At the HSE12 level, the (11-20) facet of CoMoP2 [P6_3/mmc, hexagonal] (slab thickness = 8.2 Å) shows a work function of 4.83 eV.

According to DFT (PBEsol), zirconium at the lanthanum position (Zr_La) (14-fold site) in La2In3Al [Fmmm, orthorhombic] (1/12 substitution) has a substitution energy of 1.30 eV.

According to DFT-LDA, tin at the gallium position (Sn_Ga) in SrGaSiH [P3m1, trigonal] (1/9 substitution) (remark: doubtful: it includes the strain energy of another functional's geometry) has a substitution energy of 1.08 eV.

According to HSE06+D3, a sheet of ZrSSe [P2/m] (3 layers) has an ionization energy of 6.45 eV.

According to DFT-LDA, the (10-10) facet of Sc3Ru2IrAl3 [P-62m, hexagonal] (slab thickness = 17.6 Å) has a density of states within about 0.2 eV of the Fermi level of 0.591 states/eV per atom.

At the DFT (PBEsol) level, a film with its surfaces parallel to the (001) planes of CoNi2 (roughly 10 Å in thickness, outermost Ni sites occupied by Ru) shows a work function of 5.16 eV.

At the DFT (r2SCAN) level, a neutral Ca vacancy in Ca2Sc2Sb2P [I4/mmm] (35-atom cell) shows a largest shift of a host atom of 0.218 Å.

According to DFT (r2SCAN), the (11-20) facet of Nb4SnC2P [P-6m2, hexagonal] (slab thickness = 6.5 Å) has a surface energy of 2.30 J/m2.

At the HSEsol level, CsAuH3 [I4/mmm, tetragonal] shows a calculated smallest direct gap of 3.785 eV.

According to DFT (r2SCAN), a neutral Cu vacancy in TaIr2Cu [I4/mmm] (32-atom cell) has a density of states within about 0.4 eV of the Fermi level of 0.556 states/eV per atom.

At the DFT (PBEsol) level, the (110) facet of BaCa2Au2 [Cmc2_1, orthorhombic] (slab thickness = 8.3 Å) shows a surface energy of 0.67 J/m2.

According to hybrid DFT (HSE06), the (10-11) facet of OsTlO3 [R-3, rhombohedral] (slab thickness = 9.0 Å) has a calculated band gap of 0.67 eV.

According to DFT (PBEsol), RuPtNi2 [I-4m2, tetragonal] has a formation energy of 0.01 eV/atom.

At the PET-OMAD-S (machine-learned potential) level, Sb2WO6 [C2/m, monoclinic] shows a volume of 13.7 Å³/atom. Experimentally, Sb2WO6 (P-1) has a volume of 14.04 Å³/atom (295 K, diffraction).

At the DFT (PBEsol) level, the (11-20) facet of RuCo2PtAl4 [R-3m, rhombohedral] (slab thickness = 8.3 Å) shows a work function of 4.95 eV.

According to AM05, the (100) facet of LaPtAuSi2 [P4/nmm, tetragonal] (slab thickness = 8.6 Å) has a work function of 3.89 eV.

According to optB88-vdW, Y substituting for Ba in BaCoSi2 [Pmmn] (1 in 8) (remark: doubtful: it includes the strain energy of another functional's geometry) has a substitution energy of -0.04 eV.

At the r2SCAN+SOC level, the (11-20) facet of MgCdHg2Te4 [R3m, rhombohedral] (slab thickness = 9.2 Å) (remark: doubtful: it includes the strain energy of another functional's geometry) shows a surface energy of 0.23 J/m2.

According to DFT (r2SCAN), the (110) facet of BaSr3S4 [P4/mmm, tetragonal] (slab thickness = 12.2 Å) has an electron affinity of 1.77 eV.

According to DFT (r2SCAN), Cd6TeS4Se [Cm, monoclinic] has a density of 5.077 g/cm³, a mean distance to the nearest neighbour of 2.584 Å, a lattice constant a of 15.75 Å, a lattice constant b of 4.282 Å, a lattice constant c of 10.16 Å and a β of the conventional cell of 105.5 °.

At the r2SCAN+SOC level, P substituting for Se (next to 3 Mo and 1 Y) in YMo6Se8 [R-3] (1 in 16) shows a density of states within about 0.4 eV of the Fermi level of 0.325 states/eV per atom.

According to SG4, the (001) surface of LaNiGe2 [Cmcm] (8.4 Å film) has a calculated band gap of 0.00 eV.

At the DFT-LDA level, lithium at the zinc position (Li_Zn) in LaZnSi [P-6m2, hexagonal] (1/8 substitution) shows a density of states within about 0.4 eV of the Fermi level of 0.669 states/eV per atom.

At the SevenNet-0 (machine-learned potential) level, ZrNiAuAl [P-3m1, trigonal] shows a bulk modulus of 135 GPa.